Calculated properties

Within DFT (PBE), TiCrC2 [R-3m] (+1.6% biaxial strain in the (0001) plane) is found to have an electronic density of states near the Fermi level (within about 0.2 eV) of 0.552 states/eV per atom and a ⟨vF⟩ of 2.673 10⁵ m/s. Within DFT (PBE), cubic chromium nitride (remark: not the ground state; doubtful) is found to have an electronic density of states near the Fermi level (within about 0.2 eV) of 0.974 states/eV per atom, a G_VRH of 117.1 GPa, an aggregate Young's modulus Y (VRH) of 298.2 GPa, a C12 of 130.3 GPa, a C44 of 107.2 GPa and a Poisson's ratio (Hill) of 0.273. Measurements on it find a Young's modulus of 400 GPa (B1-NaCl). Measurements on CrN (Fm-3m) find a Poisson's ratio of 0.22 (film). rutile-type iridium oxide (+1% (110) biaxial strain) was studied in DFT-LDA, where its electronic density of states near the Fermi level (within about 0.2 eV) equals 0.506 states/eV per atom. Ca6MgTl [R-3m] (-3% biaxial strain in the (0001) plane) was studied in r2SCAN meta-GGA, where its electronic density of states near the Fermi level (within about 0.2 eV) equals 0.709 states/eV per atom, its strain energy equals 12.56 meV atom⁻¹ and its mean biaxial stress (tension positive) equals -1.899 GPa. PtRu₄ [P-3m1] ((0001) biaxial strain, ε∥ = -3%, ε⊥ = 0) was studied in LAK, where its electronic density of states near the Fermi level (within about 0.2 eV) equals 0.798 states/eV per atom. Within DFT-LDA, tetrairon nitride (Fe₄N) [Pm-3m] is found to have an electronic density of states near the Fermi level (within about 0.2 eV) of 1.139 states/eV per atom, a spin polarization P close to the Fermi level of -30.89 % and a largest local spin magnetic moment μ_spin of 2.651 μ_B. Measurements on it find an ordered moment of 2.01 μB (γ', for Fe, Fe(II) face-centre site, neutron or hyperfine field). Pb₂Fe₃Mn₃ [P-6m2] was studied in r2SCAN meta-GGA, where its electronic density of states near the Fermi level (within about 0.2 eV) equals 0.900 states/eV per atom, its spin polarization P close to the Fermi level equals -22.42 % and its largest local spin magnetic moment μ_spin equals 3.033 μ_B. Within rev-vdW-DF2, FeSbS₂Te₂ [P-6m2] is found to have an electronic density of states near the Fermi level (within about 0.2 eV) of 0.649 states/eV per atom, a spin polarization P close to the Fermi level of -12.29 % and a largest local spin magnetic moment μ_spin of 1.393 μ_B.